- YbTlSe2 [P63/mmc, No. 194]: mTASK (remark: 4f levels left out) hole effective mass (harmonic mean over directions) 0.312 m0
- TlLaSe2 [R-3m, No. 166]: mBJ hole effective mass (harmonic mean over directions) 0.426 m0
- 2H-TaS2, -1.2% [1-100] uniaxial strain: r2SCAN+D3(BJ) lattice parameter a 3.293 Å, unit-cell edge length c 12.11 Å, D_calc 7.098 g/cm3, mean nearest-neighbour (NN) spacing 2.455 Å, shortest center-to-vertex distance in the S coordination polyhedron 2.455 Å, longest S–X distance (X = first-shell neighbor) 2.466 Å [experimental value: unstrained TaS2 (2s, P63/mmc): a = 3.315, c = 12.1 Å; unstrained TaS2 (hexagonal, P63/mmc): density = 6.86 g/cm³]
- NiCo5NbTi [Pmm2, No. 25]: GGA-PBEsol E_f -0.28 eV/atom
- Fe2ZrGe [Fm-3m, No. 225]: HSE E_f 0.06 eV/atom
- MoCuAl2 [P4/mmm], +1.2% biaxial strain in the (100) plane: rSCAN electronic density of states near the Fermi level (within about 0.2 eV) 0.645 states/eV per atom, ⟨vF⟩ 3.328 10⁵ m/s, strain energy per atom 2.047 meV per atom, ⟨σ∥⟩ (tension positive) 1.839 GPa
- C6H16Al2Cl4N2 [P-1], at 1.5 GPa: DFT-LDA hole effective mass (harmonic mean over directions) 2.417 m0
- SnP [R-3m, No. 166]: r2SCAN+rVV10 electronic density of states near the Fermi level (within about 0.2 eV) 0.040 states/eV per atom
- SrBa2Te3 [P-3m1]: mTASK hole effective mass (harmonic mean over directions) 0.500 m0
- ZnS [P63mc, No. 186], +2.4% [11-20] uniaxial strain: r²SCAN average electron effective mass 0.19 m0 [experimental value: unstrained ZnS (F-43m): electron mass = 0.2 m_e (infrared cyclotron resonance in pulsed fields)]
- C22H18B2 [P21/c, No. 14], under an applied pressure of 4 GPa: non-SCC DFTB+LJ (tight binding) average electron effective mass 6.55 m0
- Ba3SrSi2O8 [Amm2]: r²SCAN hole effective mass (harmonic mean over directions) 1.846 m0
- NbPt3Se6Te2 [P3m1]: rev-vdW-DF2 E_f -0.43 eV/atom
- SnGe5 [Cm]: PET-MAD-S 1.6 (machine-learned potential) cell volume per atom 25.0 Å³/atom
- Te2Se [R3m, No. 160], under an applied pressure of 1.5 GPa: HSE06+D3 calculated E_gap 0.72 eV
- AuCeOS [Cmme, No. 67]: LDA+U+SOC net magnetic moment μ 0.19 Bohr magnetons per atom